Simulation summary

DFT (PBE) run on Ge5Si9 in No. 160 finished: average volume per atom = 21.6 Å³ per atom
DFT-LDA run on InAlNSb in No. 160, +1% biaxial strain in the (0001) plane finished: unit-cell parameter a = 3.882 angstrom, c = 19.43 angstrom, crystal density = 5.453 g/cm³, nearest-neighbor distance averaged over all atoms = 2.146 angstrom, shortest center-to-vertex distance in the N coordination polyhedron = 1.849 angstrom, maximum distance from N to its first-shell neighbors = 1.849 angstrom
PBEsol+SOC run on Sr2NbSnO6 in P4/mmm, at 6 GPa finished: average DOS within approximately ±0.2 eV of the Fermi level = 0.386 states/eV per atom
DFT-LDA run on SiSSe in No. 156 finished: electron effective mass m* = 0.31 mₑ
GFN1-xTB (tight binding) run on YGa5N6 in Cm (remark: without LO-TO splitting) finished: maximum zone-center phonon frequency (no LO-TO splitting) = 594 cm⁻¹
DFT (PBE) run on Sr3PCl3 in No. 221, on the lattice of Ca3PCl3 (remark: doubtful) finished: orientationally averaged electronic relative permittivity εr,∞ = 5.476, zero-frequency electronic refractive index (directional average) = 2.340
DFT (PBEsol) run on MnFePd6 in No. 123 finished: unit-cell parameter a = 3.841 angstrom, c = 7.664 angstrom, crystal density = 11.00 g/cm³, nearest-neighbor distance averaged over all atoms = 2.699 angstrom
DFT (PBEsol) run on Pd2GeSi in Pmc21, +3% biaxial strain in the (001) plane, other dimensions held finished: nearest-neighbor distance averaged over all atoms = 2.472 angstrom, shortest center-to-vertex distance in the Si coordination polyhedron = 2.431 angstrom, maximum distance from Si to its first-shell neighbors = 2.936 angstrom
rSCAN run on SnCdTe2, 2D slab (remark: doubtful) finished: EA = 4.03 eV
DFT (PBEsol) run on Zr3Co3Ge2Si in No. 174 finished: average DOS within approximately ±0.2 eV of the Fermi level = 0.721 states/eV per atom, spin polarization around the Fermi energy = 4.67 %, maximum local spin moment = 0.199 Bohr magnetons
SevenNet-l3i5 (machine-learned potential) run on Mg4PdZn in No. 12, -0.5% uniaxial strain along [010] (remark: doubtful: it relaxed to a cell whose proportions differ from the given one's by over 8%) finished: E_strain = 0.031 meV per atom, uniaxial normal stress (compression negative) = -0.109 GPa
DFT (PBEsol) run on ordered K0.5Li0.5TaO3 in No. 146 finished: unit-cell parameter a = 5.542 angstrom, c = 13.89 angstrom, crystal density = 6.793 g/cm³, nearest-neighbor distance averaged over all atoms = 2.018 angstrom, shortest center-to-vertex distance in the Ta coordination polyhedron = 1.919 angstrom, maximum distance from Ta to its first-shell neighbors = 2.071 angstrom
PET-OMAD-S (machine-learned potential) run on Li2AuCl3 in No. 164 finished: average volume per atom = 17.7 Å³ per atom
r2SCAN meta-GGA run on TaO2 in I41/amd finished: average volume per atom = 11.8 Å³ per atom; vs measured: TaO2 (I41/a): volume = 11.31 Å³/atom (diffraction)
DFT (PBEsol) run on ordered Sc0.5Ga0.5N in No. 156, +1.5% biaxial strain in the (11-20) plane finished: E_strain = 4.215 meV per atom, mean in-plane stress σ∥ (positive = tensile) = 3.678 GPa
DFT (PBE) run on NaNbSe2 in No. 194, -1.2% biaxial strain in the (0001) plane finished: electron effective mass m* = 0.48 mₑ
LAK run on PtTa4C4Sn in P3m1 finished: average DOS within approximately ±0.2 eV of the Fermi level = 0.537 states/eV per atom
DFT (PBEsol) run on CdSMoO6, 2D slab finished: valence band maximum below the vacuum level = 8.75 eV
DFT (PBEsol) run on HfZr2RuN2 in No. 38 finished: crystal density = 9.482 g/cm³, nearest-neighbor distance averaged over all atoms = 2.138 angstrom, unit-cell parameter a = 3.221 angstrom, b lattice parameter = 7.619 angstrom, c = 6.993 angstrom, mean distance between the ruthenium site and the 3 closest atoms = 2.061 angstrom
SevenNet-0 (machine-learned potential) run on ZnCuSi in No. 189 (remark: without LO-TO splitting) finished: maximum zone-center phonon frequency (no LO-TO splitting) = 302 cm⁻¹
PBE+D3(BJ) run on InB2As3 in No. 187, at 4 GPa finished: computed bandgap energy = 0.00 eV
HSE06@PBE run on Cs2SnBr3I3 in No. 160, +2% biaxial strain in the (11-20) plane, other dimensions held finished: computed bandgap energy = 1.49 eV; vs measured: unstrained Cs2SnBr3I3 (cubic, Fm-3m): band gap = 1.43 eV
RPBE run on Mg2PBr, 2D slab (remark: doubtful) finished: EA = 3.34 eV
DFT (PBE) run on TbNiGaSi in I41/amd finished: unit-cell parameter a = 4.002 angstrom, c = 34.64 angstrom
DFT (PBEsol) run on SrGeTi2O6 in P4mm finished: lowest q = 0 optical phonon frequency ν_opt (minus sign if imaginary) = 64.16 cm⁻¹, orientationally averaged electronic relative permittivity εr,∞ = 5.424, zero-frequency electronic refractive index (directional average) = 2.329, signed birefringence (nε − nω) = -0.110
DFT (PBEsol) run on NbRuSi in F-43m finished: elastic stiffness coefficient c11 = 253.7 GPa, elastic stiffness coefficient c12 = 171.4 GPa, elastic stiffness coefficient c44 = 67.17 GPa, polycrystalline Poisson's ratio ν (Hill average) = 0.373, vL (polycrystal) = 6.089 km/s, vt (polycrystal) = 2.740 km/s
DFT (PBE) run on Sn5Si7 in No. 156, +1.6% biaxial strain in the (10-10) plane, other dimensions held finished: computed bandgap energy = 0.00 eV
Stillinger-Weber (force field) run on ordered CdS0.5Se0.5 in No. 156, +1.5% uniaxial strain along [0001] finished: lowest q = 0 optical phonon frequency ν_opt (minus sign if imaginary) = 84.12 cm⁻¹
DFT (PBEsol) run on NaAgSe in Pmmm, at 15 GPa finished: computed bandgap energy = 0.00 eV
PBE+D3(BJ) run on CdI2-type MgBr2, +0.5% biaxial strain in the (0001) plane finished: unit-cell parameter a = 3.833 angstrom, c = 6.246 angstrom, crystal density = 3.847 g/cm³, nearest-neighbor distance averaged over all atoms = 2.675 angstrom, shortest center-to-vertex distance in the Br coordination polyhedron = 2.675 angstrom, maximum distance from Br to its first-shell neighbors = 2.675 angstrom; vs measured: unstrained MgBr2 (P-3m1): density = 3720 kg/m³ (298 K); unstrained MgBr2 (hexagonal, P-3m1): a = 3.822, c = 6.269 Å
DFT (PBE) run on WSiC2 in P63mc finished: average DOS within approximately ±0.2 eV of the Fermi level = 0.362 states/eV per atom, G_Hill = 115.0 GPa, isotropic Young's modulus in the Voigt–Reuss–Hill (VRH) scheme = 294.4 GPa, elastic stiffness coefficient c11 = 400.0 GPa, elastic stiffness coefficient c12 = 141.9 GPa, elastic stiffness coefficient c13 = 114.9 GPa
DFT (PBE) run on BaIn2P2 in No. 194 finished: computed min. direct gap = 0.228 eV